Task: estimate the DFT-LDA result for a sheet of Ge2NBr (space group Pmn21) (2 layers).
Answer: CBM depth below vacuum 4.61 eV

In the lab, the (110) surface of GaP (F-43m) shows an ionisation energy of 6.01 eV ((110) face).
Task: estimate the PBE+D3(BJ) result for a zinc blende gallium monophosphide(110) slab (17.3 Å thick film).
Answer: ionization potential (IP) 5.33 eV

Task: estimate the GGA-PBE result for Y3GaO6 (space group R3).
Answer: CBM effective mass 0.46 m_e

Task: estimate the GGA-PBEsol result for a monoclinic AgAl$_3$Cu$_2$O$_6$(100) slab (space group C2/m) (19.4 Å thick film).
Answer: CBM depth below vacuum 5.04 eV

When GeS (orthorhombic, Pnma) is measured, the band gap is 1.65 eV (direct).
Q: What does PBE0@PBE give for rhombohedral germanium(II) sulfide (GeS) (space group R3m) (remark: doubtful: the step to a band edge, which was taken from another method's bands, may not hold here)?
A: The calculated largest E$_g$ near the Fermi energy is 0.447 eV and the calculated highest occupied to lowest unoccupied eigenvalue gap is 0.447 eV.

Task: estimate the GGA-PBEsol result for beryllium substituting for aluminum (site 1 of 7) in rhombohedral Al$_7$As$_5$P$_2$ (space group R3m) (site fraction 1/21) (remark: doubtful: it includes the strain energy of another functional's geometry).
Answer: substitution energy E$_{sub}$ 1.44 eV

Task: estimate the PET-OMat-S (machine-learned potential) result for a neutral Si vacancy (next to 5 Si, 3 Ta and 2 W) in TaWSi4 (space group Cmmm) (36-atom cell, from the pure elements).
Answer: ΔE$_f$ 2.57 eV

Q: What does PBE+D3(BJ) give for a two-dimensional (2D) nanosheet of tetragonal palladium diarsenide (PdAs$_2$) (space group I4/mmm) (2L) (remark: doubtful)?
A: The cleaving energy is 1.09 J/m2.

Q: What does GGA-PBEsol give for the neutral hydrogen interstitial in rhombohedral CoNiSi$_4$ (space group R-3m) (24-atom simulation cell) (remark: doubtful: the average over energy may be far from the value at the Fermi level itself, and can even change the other way)?
A: The mean density of states in a window of roughly ±0.4 eV centred on E$_F$ is 0.164 states/eV per atom.

Q: What does GGA-PBE give for a hexagonal BaPtSb(11-20) slab (space group P-6m2) (9.2 Å thick film)?
A: The γ$_{surf}$ is 0.67 J/m2.

Q: What does HSEsol give for cubic Ho$_3$N$_4$Y (space group Pm-3m)?
A: The maximum spin magnetic moment on a single atom is 3.973 μ_B.

Task: estimate the PW91 result for a hexagonal Ag$_3$Au(0001) slab (space group P6$_3$/mmc) (7.2 Å thick film) (remark: doubtful: it includes the strain energy of another functional's geometry).
Answer: γ$_{surf}$ 0.90 J/m2